Calculated properties

CdTiO2Te (P4/mmm) was studied in MACE-MPA-0 (machine-learned potential), where its Voigt–Reuss–Hill shear modulus equals 44.42 GPa, its Young's modulus (Voigt–Reuss–Hill average) equals 115.0 GPa, its C11 equals 286.1 GPa, its C12 equals 94.71 GPa, its C13 equals 18.80 GPa and its C33 equals 115.7 GPa.
Cu₂GaInO₄ (P-3m1) was studied in MACE-MPA-0 (machine-learned potential), where its Voigt–Reuss–Hill shear modulus equals 43.82 GPa, its Young's modulus (Voigt–Reuss–Hill average) equals 118.1 GPa, its C11 equals 176.9 GPa, its C12 equals 83.61 GPa, its C13 equals 87.25 GPa and its C33 equals 336.9 GPa.
Within SevenNet-l3i5+D3(BJ) (machine-learned potential), BiLaOTe₂ (P4/nmm) is found to have a Voigt–Reuss–Hill shear modulus of 17.71 GPa, a Young's modulus (Voigt–Reuss–Hill average) of 47.76 GPa, a C11 of 91.38 GPa, a C12 of 56.61 GPa, a C13 of 33.67 GPa and a C33 of 61.41 GPa.
Li₂NbO₆Ta (R-3) was studied in PBE, where its Voigt–Reuss–Hill shear modulus equals 98.52 GPa, its Young's modulus (Voigt–Reuss–Hill average) equals 240.4 GPa, its C11 equals 264.5 GPa, its C12 equals 50.40 GPa and its C13 equals 97.87 GPa.
RbSn2AsBr2 (P-6m2) was studied in PBE, where its Voigt–Reuss–Hill shear modulus equals 11.60 GPa, its Young's modulus (Voigt–Reuss–Hill average) equals 30.45 GPa, its C11 equals 36.56 GPa, its C12 equals 20.87 GPa, its C13 equals 19.07 GPa and its C33 equals 55.01 GPa.
Within PET-OMat-S (machine-learned potential), Sn4S7Se (R3m) is found to have a Voigt–Reuss–Hill shear modulus of 25.43 GPa, a Young's modulus (Voigt–Reuss–Hill average) of 62.12 GPa, a C11 of 74.51 GPa, a C12 of 19.22 GPa, a C13 of 15.56 GPa and a C33 of 84.89 GPa.
cubic perovskite Cl₃CsPb was studied in PBE, where its Voigt–Reuss–Hill shear modulus equals 9.34 GPa, its Young's modulus (Voigt–Reuss–Hill average) equals 24.53 GPa, its C11 equals 49.62 GPa, its C12 equals 8.10 GPa and its C44 equals 5.10 GPa. Experimentally, Cl3CsPb (Pm-3m) has a shear modulus of 5.67 GPa (cubic perovskite, 323 K, Hill average of single-crystal constants, pulse ultrasonic elastic constants) and a C44 of 5.04 GPa (by ultrasound).
Within PET-OMat-S (machine-learned potential), CuKN₂Nb (P-4m2) is found to have a Voigt–Reuss–Hill shear modulus of 20.16 GPa, a Young's modulus (Voigt–Reuss–Hill average) of 53.86 GPa, a C11 of 110.5 GPa, a C12 of 68.81 GPa, a C13 of 19.53 GPa and a C33 of 79.81 GPa.
Within MACE-MPA-0 (machine-learned potential), Co₉MoTa₂ (R3m) is found to have a Voigt–Reuss–Hill shear modulus of 108.6 GPa, a Young's modulus (Voigt–Reuss–Hill average) of 281.9 GPa, a C11 of 395.6 GPa, a C12 of 169.4 GPa, a C13 of 138.6 GPa and a C33 of 407.6 GPa.
HfZrSnO6 (P3m1) was studied in SevenNet-0 (machine-learned potential), where its Voigt–Reuss–Hill shear modulus equals 85.43 GPa, its Young's modulus (Voigt–Reuss–Hill average) equals 225.8 GPa, its C11 equals 338.1 GPa, its C12 equals 136.3 GPa, its C13 equals 181.3 GPa and its C33 equals 235.9 GPa.
Within EAM (force field), AgAlCu₃ (R3m) is found to have a Voigt–Reuss–Hill shear modulus of 27.22 GPa, a Young's modulus (Voigt–Reuss–Hill average) of 75.27 GPa, a C11 of 157.0 GPa, a C12 of 86.09 GPa, a C13 of 78.28 GPa and a C33 of 162.4 GPa.
ZnMnSeTe (Pm) was studied in MACE-MPA-0 (machine-learned potential), where its Voigt–Reuss–Hill shear modulus equals 23.34 GPa, its Young's modulus (Voigt–Reuss–Hill average) equals 61.71 GPa, its highest phonon frequency at q = 0 for the cell used in the calculation equals 167.8 1/cm, its isotropic Poisson ratio (VRH) equals 0.322, its longitudinal wave speed c_L in a polycrystal equals 3.793 km s⁻¹ and its transverse sound velocity v_t of the polycrystalline aggregate equals 1.943 km s⁻¹.
ordered In₀.₅Ga₀.₅P (P3m1) was studied in MACE-MPA-0 (machine-learned potential), where its Voigt–Reuss–Hill shear modulus equals 31.70 GPa, its Young's modulus (Voigt–Reuss–Hill average) equals 82.34 GPa, its C11 equals 112.4 GPa, its C12 equals 51.98 GPa, its C13 equals 38.85 GPa and its C33 equals 129.1 GPa.
Within PET-OMAD-S (machine-learned potential), KN₃ (P4/mmm) is found to have a Voigt–Reuss–Hill shear modulus of 5.71 GPa, a Young's modulus (Voigt–Reuss–Hill average) of 15.80 GPa, a C11 of 36.91 GPa, a C12 of 6.73 GPa, a C13 of 11.74 GPa and a C33 of 87.15 GPa.
MoN₂Ti (P-3m1) was studied in SevenNet-l3i5 (machine-learned potential), where its Voigt–Reuss–Hill shear modulus equals 84.28 GPa, its Young's modulus (Voigt–Reuss–Hill average) equals 228.9 GPa, its C11 equals 379.9 GPa, its C12 equals 222.8 GPa, its C13 equals 160.6 GPa and its C33 equals 583.0 GPa.
Within Stillinger-Weber (force field), Hg₃S₃Se₂TeZn₃ (P31m) is found to have a Voigt–Reuss–Hill shear modulus of 27.61 GPa, a Young's modulus (Voigt–Reuss–Hill average) of 73.09 GPa, a C11 of 109.8 GPa, a C12 of 52.23 GPa, a C13 of 46.71 GPa and a C33 of 111.3 GPa.
Within PET-OMat-S (machine-learned potential), Co₄Mn₅Pd (P4/mmm) is found to have a Voigt–Reuss–Hill shear modulus of 78.76 GPa, a Young's modulus (Voigt–Reuss–Hill average) of 207.4 GPa, a C11 of 249.5 GPa, a C12 of 126.2 GPa, a C13 of 169.8 GPa and a C33 of 295.0 GPa.
Within PET-OMat-S (machine-learned potential), ordered Si₂.₅Ge₀.₅C₂ (Cm) is found to have a Voigt–Reuss–Hill shear modulus of 116.0 GPa and a Young's modulus (Voigt–Reuss–Hill average) of 279.2 GPa.
Within r²SCAN+rVV10, Mg3ZnO4 (P4/mmm) is found to have a Voigt–Reuss–Hill shear modulus of 120.5 GPa, a Young's modulus (Voigt–Reuss–Hill average) of 294.4 GPa and a relative energy E_rel (reference: R-3m structure) of -1.46 meV atom⁻¹.
Hg6SSe2Te3 (P3m1) was studied in PBEsol, where its Voigt–Reuss–Hill shear modulus equals 13.90 GPa, its Young's modulus (Voigt–Reuss–Hill average) equals 37.90 GPa, its C11 equals 69.36 GPa, its C12 equals 36.23 GPa, its C13 equals 32.26 GPa and its C33 equals 76.36 GPa.
Within PBEsol, Rb2AgInBr6 (Fm-3m) (on the lattice of Cs2AgInBr6) (remark: doubtful) is found to have a Voigt–Reuss–Hill shear modulus of 5.67 GPa, a Young's modulus (Voigt–Reuss–Hill average) of 15.86 GPa, a C11 of 30.91 GPa, a C12 of 23.96 GPa, a C44 of 7.87 GPa and an isotropic Poisson ratio (VRH) of 0.399.
hexagonal BN (initial space group P63/mmc) was studied in GFN1-xTB (tight binding), where its Voigt–Reuss–Hill shear modulus equals 79.68 GPa, its Young's modulus (Voigt–Reuss–Hill average) equals 197.6 GPa and its relative energy E_rel (reference: P-6m2 structure) equals -0.34 meV atom⁻¹. As measured, BN (P63/mmc) has a Young's modulus of 33.9 GPa (hexagonal, ceramic, 296 K, hot-pressed, anisotropic, perpendicular direction). As measured, BN (cubic, F-43m) has a shear modulus of 409 GPa (isotropic average).
Al3P2As (I-4m2) was studied in GFN1-xTB (tight binding), where its Voigt–Reuss–Hill shear modulus equals 34.81 GPa, its Young's modulus (Voigt–Reuss–Hill average) equals 89.42 GPa, its C11 equals 123.9 GPa, its C12 equals 29.94 GPa, its C13 equals 53.88 GPa and its C33 equals 98.94 GPa.
B₄CoFe₃ (C222) was studied in PET-OMat-S (machine-learned potential), where its Voigt–Reuss–Hill shear modulus equals 133.6 GPa, its Young's modulus (Voigt–Reuss–Hill average) equals 341.4 GPa, its highest phonon frequency at q = 0 for the cell used in the calculation equals 737.1 1/cm, its configurational energy (Imm2 ordering taken as zero) equals 7.088 meV atom⁻¹, its isotropic Poisson ratio (VRH) equals 0.278 and its longitudinal wave speed c_L in a polycrystal equals 7.848 km s⁻¹.
NbSi₈Ti₃ (C222) was studied in SevenNet-l3i5 (machine-learned potential), where its Voigt–Reuss–Hill shear modulus equals 65.23 GPa and its Young's modulus (Voigt–Reuss–Hill average) equals 172.6 GPa.
Within PET-OMat-S (machine-learned potential), Co₂NiPtSi₄ (Pm) is found to have a Voigt–Reuss–Hill shear modulus of 80.05 GPa and a Young's modulus (Voigt–Reuss–Hill average) of 209.0 GPa.
CdCoSe₂ (R3m) was studied in PET-OMat-S (machine-learned potential), where its Voigt–Reuss–Hill shear modulus equals 16.98 GPa, its Young's modulus (Voigt–Reuss–Hill average) equals 45.76 GPa, its C11 equals 73.87 GPa, its C12 equals 36.80 GPa, its C13 equals 36.22 GPa and its C33 equals 84.62 GPa.
Within PBE, ordered Ge₂.₅Si₀.₅N₄ (F-43m) is found to have a Voigt–Reuss–Hill shear modulus of 171.9 GPa, a Young's modulus (Voigt–Reuss–Hill average) of 412.1 GPa, a C11 of 378.4 GPa, a C12 of 152.8 GPa and a C44 of 227.9 GPa.
Within PET-OMat-S (machine-learned potential), AgNaSe (P4/nmm) is found to have a Voigt–Reuss–Hill shear modulus of 16.70 GPa, a Young's modulus (Voigt–Reuss–Hill average) of 43.26 GPa, a C11 of 65.50 GPa, a C12 of 14.24 GPa, a C13 of 24.53 GPa and a C33 of 59.97 GPa.
Within LDA, Cu (Fm-3m) (remark: doubtful) is found to have a Voigt–Reuss–Hill shear modulus of 65.66 GPa, a Young's modulus (Voigt–Reuss–Hill average) of 177.4 GPa, a C11 of 243.2 GPa, a C12 of 175.8 GPa, a C44 of 102.4 GPa and an isotropic Poisson ratio (VRH) of 0.351. In the lab, Cu (Fm-3m) shows a shear modulus of 46 GPa (99.90% pure), a Young's modulus of 117 GPa (fcc), a C11 of 170.2 GPa (single crystal), a C12 of 122 GPa (cubic, 298 K), a C44 of 75.8 GPa (fcc) and a Poisson's ratio of 0.36 (>99.95% purity).
Ga₄HgS₈Zn (C2) was studied in PET-OMAD-S (machine-learned potential), where its Voigt–Reuss–Hill shear modulus equals 26.66 GPa, its Young's modulus (Voigt–Reuss–Hill average) equals 66.59 GPa, its isotropic Poisson ratio (VRH) equals 0.249, its longitudinal wave speed c_L in a polycrystal equals 4.194 km s⁻¹, its transverse sound velocity v_t of the polycrystalline aggregate equals 2.425 km s⁻¹ and its Debye temperature Θ_D from the average sound velocity equals 290.7 K.
Within SevenNet-l3i5 (machine-learned potential), Al₂CoRu (P4/mmm) is found to have a Voigt–Reuss–Hill shear modulus of 82.26 GPa, a Young's modulus (Voigt–Reuss–Hill average) of 216.3 GPa, a C11 of 318.5 GPa, a C12 of 132.0 GPa, a C13 of 140.4 GPa and a C33 of 287.9 GPa.